Q: What does hybrid DFT (HSE06) give for AlGeLa [P-6m2]?
A: The theoretical band gap E_g is 0.00 eV.
Experimentally, AlGeLa (I41md) has a band gap of 0 eV (a metal, no gap).

Q: What does hybrid DFT (HSE06) give for GeO4Sn [I-4m2] (under 20 GPa pressure)?
A: The theoretical band gap E_g is 4.09 eV.

Q: What does DFT (r2SCAN) give for As4Ga3In [Pm]?
A: The average bond length from As to its 4 closest atoms is 2.504 Å.

Task: estimate the DFT (r2SCAN) result for AlGaMn4 [Cmmm] (biaxially strained by -1.2% in the (001) plane).
Answer: N(E) within ~0.2 eV of E_F 0.976 states/eV per atom, energy difference ΔE with respect to the unstrained lattice 4.709 meV atom⁻¹ and average in-plane stress (σ_xx + σ_yy)/2 (tensile > 0) -5.866 GPa

Task: estimate the r2SCAN+D3(BJ)-ATM result for vanadium aluminium carbide MAX phase (uniaxially strained by -3% along [11-20], zero transverse strain).
Answer: N(E) within ~0.2 eV of E_F 0.500 states/eV per atom, energy difference ΔE with respect to the unstrained lattice 12.72 meV atom⁻¹ and uniaxial stress (tension positive) -11.84 GPa

Q: What does DFT (PBEsol) give for Ba2SrTeS2 [Cm]?
A: The K_0 is 41 GPa.

Q: What does DFT-LDA give for CoNb2Ni3 [R-3m]?
A: The N(E) within ~0.2 eV of E_F is 1.514 states/eV per atom.

Q: What does hybrid DFT (HSE06) give for TaZrCrMo3 [R3m] (on the lattice of HfZrCrMo3) (remark: doubtful: the average over energy may be far from the value at the Fermi level itself, and can even change the other way)?
A: The N(E) within ~0.2 eV of E_F is 0.423 states/eV per atom.